Simulation summary

potassium aurate (Pmmm, #47); r2SCAN+rVV10; computed bandgap energy 1.52 eV
LiMg3NbO6 (C2); r2SCAN+rVV10; E_f -2.88 eV per atom
KLiO (P4/nmm, #129); HSE06+D3; computed min. direct gap 5.69 eV; density ρ 2.88 g cm⁻³; energy relative to competing phases -5 meV/atom
cesium sodium bismuth chloride (P-3m1, #164); r2SCAN+rVV10; computed min. direct gap 4.30 eV
AuBO3 (R-3, #148); r2SCAN+rVV10; density ρ 6.14 g cm⁻³; energy relative to competing phases 146 meV/atom; cohesive energy 4.96 eV per atom
AlN: AlN with 2 B and 1 Si added, and 2 Al removed, in charge state +2, structure 5457f5; r2SCAN; net change in energy since the start -0.55 eV
1T-vanadium disulfide, (0001) face; PBE; specific surface energy 0.01 J/m^2
AuBi6Pt2 (Cm, #8), (001) face; RPBE; DFT-RPBE adsorption energy E_ads of O 1.26 eV; *OH adsorption energy ΔE from RPBE 0.47 eV; relative adsorption energy Ead(O) − Ead(OH) at the RPBE level 0.79 eV
KPdGe (C2/m), (001) surface; r2SCAN+rVV10; specific surface energy 0.17 J/m^2
4H-SiC, doped with 10^17.7 cm⁻³ Al, grown at 1400 °C with anion share 1; VASP (PBEsol with hybrid band edges); log10 of the p-type carrier density in 1/cm³ 15.69; common logarithm of the compensating charge per cubic centimetre 12.42; supersaturation in energy terms -0.822 eV
Cs4Bi5Te10 (R-3m); r2SCAN; volume per atom 40.4 Å³/atom
LaIr4B4 (P42/n), interstitial H; r2SCAN; binding energy of a single interstitial H atom -0.76 eV; effective volume of one added hydrogen atom 3.1 Å³; ΔM_tot of the cell on adding one H atom 0.00 μB
GaRuY2 (P4/mmm, #123); r2SCAN+rVV10; density ρ 6.88 g cm⁻³; energy relative to competing phases 9 meV/atom; cohesive energy 5.13 eV per atom; D(EF) 0.44 per eV per atom
HO–Si–NH–Si–CN dimers at −1% strain; r2SCAN ΔSCF with a full core hole; N 1s BE shift -0.73 eV; 2p core-level shift (CLS) of the left silicon atom 1.10 eV
La5Pb3Se (P63/mcm, #193); PBE; E_f -0.96 eV per atom
O12TeY6 (R-3, #148); HSE06; computed min. direct gap 4.91 eV
PaOs3B (Pm-3m); r2SCAN; computed bandgap energy 0.00 eV
Yb (Fm-3m); r2SCAN+rVV10; E_f 0.00 eV per atom
Sn impurity in strained Si(001) under Br (ε = +3%, Δμ_Br = 0 eV); our DFT code (LDA); clearing potential Δμ_clear -1.14 eV; average surface stress 0.323 N/m; margin to a phase boundary 1.1 eV
antiperovskite Ca3SnO (Pm-3m); PBE; volume per atom 22.7 Å³/atom; vs experiment: volume 22.59 Å³/atom (diffraction)
thallium(III) chloride (Cmcm, #63); HSE06; computed min. direct gap 2.72 eV
Cs2CuI3 (Cmcm); r2SCAN+rVV10; volume per atom 41.1 Å³/atom
Al2LuO6Y (Pmn21, #31); r2SCAN; hole self-trapping energy 0.51 eV; ε_STH − ε_VBM 1.80 eV
Sr3ThN3 (Pm-3m); r2SCAN; largest local moment 0.04 μB; μ_0M_s 0.07 T; abs(P(EF)) 1 %; energy by which FM order is favored over the best competing order 12 meV per magnetic atom
Cu2GeI4 (P2/m); DD-r2SCANH with spin-orbit coupling; computed bandgap energy 2.82 eV
B2 LiMg, (210) face; r2SCAN+rVV10; work function 3.42 eV
TlTaS3 (Pnma); r2SCAN+rVV10; density ρ 6.96 g cm⁻³; energy relative to competing phases -36 meV/atom; cohesive energy 4.94 eV per atom
KCl3 (P-3c1); r2SCAN+rVV10; density ρ 2.31 g cm⁻³; energy relative to competing phases 17 meV/atom; cohesive energy 2.48 eV per atom
CsGa6Y2 (P6/mmm, #191); PBE; magnetic moment per atom 0.00 Bohr magnetons per atom
Al6Cd4O12Te (I-43m, #217); r2SCAN; volume per atom 15.7 Å³/atom
cadmium pyrophosphate (P41212, #92); r2SCAN; density ρ 5.14 g cm⁻³; energy relative to competing phases 42 meV/atom; cohesive energy 4.70 eV per atom; vs experiment: Cd2P2O7 (P-1): density 4.965 g/cm³ (288 K)
Pd3Au/Ir(111) (ε = −1%); RPBE with the computational hydrogen electrode; overpotential for oxygen electroreduction 0.483 V; hydrogen overvoltage 0.01 V